At the GLLB-SC level, CrVO4-type AlPO$_4$ shows a computed lowest direct bandgap of 9.083 eV. At the LDA (VWN) level, monoclinic Li$_5$AuO$_4$ (C2/m) shows a computed lowest direct bandgap of 1.978 eV. At the DFT-HSE06 level, cubic BeCuP (F-43m) shows a computed lowest direct bandgap of 2.333 eV. According to GW (G₀W₀@r2SCAN), orthorhombic SeOF$_2$ (Pca2$_1$) (at 8 GPa) has a computed lowest direct bandgap of 5.671 eV. According to DFT-HSE06, orthorhombic ordered GaP$_{0.75}$Sb$_{0.25}$ (Amm2) has a computed lowest direct bandgap of 0.830 eV. Measurements on ScVO4 (I41/amd) find an optical gap of 3.49 eV (77 K, lowest band of the luminescence excitation spectrum). According to DFT-HSE06, monoclinic ScVO$_4$ (P2/c) has a computed lowest direct bandgap of 3.552 eV. At the DFT-HSE06 level, cubic NaSrIrH$_6$ (F-43m) shows a computed lowest direct bandgap of 4.760 eV. According to DFT-HSE06, Li2MgBr4 (Cmmm) (+1.5% shear strain between [100] and [001]) has a computed lowest direct bandgap of 5.822 eV, a strain energy E$_s$ of 0.146 meV atom⁻¹ and a τ of 0.131 GPa. At the DFT-PBEsol level, tetragonal CdSn$_4$S$_5$ (I4) (remark: doubtful: the gap is so narrow that the bands may be crossed or inverted) shows a computed lowest direct bandgap of 0.103 eV. According to DFT-HSE06, rhombohedral Ga$_7$As$_4$Sb$_3$ (R3m) (at 4 GPa) has a computed lowest direct bandgap of 0.423 eV. According to GW (G₀W₀@r2SCAN), orthorhombic MgSiPAs (I2$_1$2$_1$2$_1$) has a computed lowest direct bandgap of 2.023 eV. According to GW (G₀W₀@r2SCAN), AgAu2PSe4 (I222) (at 1.5 GPa) has a computed lowest direct bandgap of 1.680 eV.